Computed values

r2SCAN, of the electrons alone, at long wavelengths predicts that CuGaI4 in I-4 has a birefringence magnitude of 0.105 and a refractive index of 2.206.
HSE06+D3, of the electrons alone, at long wavelengths predicts that 3R-MoS2 in R3m has a birefringence magnitude of 1.221 and a refractive index of 3.470. Experimentally, it has a refractive index of 4.12 (3-layer polytype, at 1520 nm, in the basal plane, s-SNOM imaging of waveguide modes). Experimentally, MoS2 (layered, uniaxial, P63/mmc) has a size of the birefringence of 1.34 (at 1550 nm, optically negative, spectroscopic ellipsometry).